Calculated properties

niobium diselenide (NbSe₂) (C2/m, monoclinic) by HSE06+D3(BJ) -> volume 20 Å³ per atom [expt.: NbSe2 (P-6m2): volume 22.24 Å³/atom (diffraction)]
BaAg₂SiSeS₃ (Cm, monoclinic) by DSH -> theoretical band gap 2.4 eV
Pb₂TeSe₆ (C2/m, monoclinic) by r2SCAN+rVV10 -> volume 28 Å³ per atom
Rb₂BiSbO₄ (C2, monoclinic) by r2SCAN+D3(BJ) -> mean electron mass 0.78 electron masses
K₂PbHfTe₄ (P2/m, monoclinic), 2 GPa by HSE06 -> theoretical band gap 0.7 eV
Zn₂Ga₃AlO₈ (R-3m, rhombohedral), +3% equibiaxial strain in (0001), other strain components zero by PBEsol -> static permittivity 13
L21 ZrAu₂In by AM05 (remark: doubtful) -> mean Fermi velocity 7.048 10⁵ m/s
4H-SiC (P63mc), at 7.5 GPa by PBEsol -> shear modulus (Hill average) 191.3 GPa, Young's modulus (Hill average) 457.7 GPa, elastic constant C11 535.4 GPa, elastic constant C12 141.7 GPa, elastic constant C13 79.08 GPa [expt.: SiC (4H, P63mc): Young's modulus 480 GPa (single crystal, 298 K, p-type layer, doubly-clamped beams, resonant beam frequency); SiC (4H, P63mc) at ambient pressure: C13 52 GPa (300 K); SiC (hexagonal (4H, 6H), P63mc) at ambient pressure: C11 502 GPa (single crystal, one value given for both 4H and 6H), C12 95 GPa (single crystal, one value given for both 4H and 6H); SiC (phase not stated) at ambient pressure: shear modulus 192 GPa]
CdZn₂Se₃ (P3m1, trigonal) by SCAN+rVV10 -> volume 24 Å³ per atom
MgSn₂O₃ (Pmm2, orthorhombic) by r2SCAN -> theoretical band gap 0.5 eV
RbInAsH (P3m1) by optPBE-vdW -> theoretical smallest direct gap 0.577 eV
MgCdPd₃Si (R3m, rhombohedral) by r2SCAN -> energy of formation -0.6 eV per atom
HfTaTi₃Ir (R3m, rhombohedral) by PBEsol+DMFT -> largest lasting moment of a d shell in the paramagnet 0.128 μB, largest instantaneous moment of a d shell 1.620 μB, mass enhancement of the quasiparticles 1.112
HfGaAl2 (I4/mmm) by LDA -> density of states within about 0.2 eV of the Fermi level 0.281 states/eV per atom, mean Fermi velocity 7.285 10⁵ m/s
ScNi₅ (F-43m, cubic), -0.8% (111) biaxial strain by PBEsol -> density of states within about 0.2 eV of the Fermi level 1.404 states/eV per atom, energy relative to the unstrained cell 1.628 meV/atom, mean in-plane stress, positive in tension -2.870 GPa
Hg₃SSeTe (Cm, monoclinic), fixed Cd₃SSeTe cell by PBEsol -> lowest optical phonon at the zone centre (negative if imaginary) 17.40 cm⁻¹
BiInSe2 (R3m) by PBEsol -> lowest optical phonon at the zone centre (negative if imaginary) 51.33 cm⁻¹
HfS3 (P21/m), +1.5% uniaxial strain along [010] by r2SCAN+D3(BJ) (remark: without LO-TO splitting) -> top optical phonon 534 cm⁻¹ [expt.: unstrained HfS3 (monoclinic P2_1/m, P21/m): highest zone-centre phonon 524 cm⁻¹ (single crystal, 300 K, Raman)]
zinc aluminum selenide (ZnAl₂Se₄) (P-42m, tetragonal), +1.5% [110] uniaxial strain, lateral dimensions fixed by HSE06 (remark: doubtful: the differences between the cells may be largely numerical noise or rounding) -> theoretical band gap 2.9 eV [expt.: unstrained ZnAl2Se4 (I-4): band gap 3.68 eV (single crystal, 10 K, direct, from A exciton series limit, E||c, excitonic reflection spectra)]
GaAlB₃N₅ (R3m, rhombohedral) by LDA -> hole mass (harmonic mean over directions) 0.981 m_e
PbSiGe₂ (Pmm2, orthorhombic) by HSE06 -> lowest optical phonon at the zone centre (negative if imaginary) 59.56 cm⁻¹
Zr₄AuIn (P2/m, monoclinic) by HISS -> density of states within about 0.4 eV of the Fermi level 0.624 states/eV per atom
Ca₂Co₂AgAuGe₄ (C222, orthorhombic) by PBEsol (remark: not the ground state) -> net moment 0.2 μB per atom
SrGaAlTe₄ (P4/nbm, tetragonal) by PBEsol+D3 -> volume 31 Å³ per atom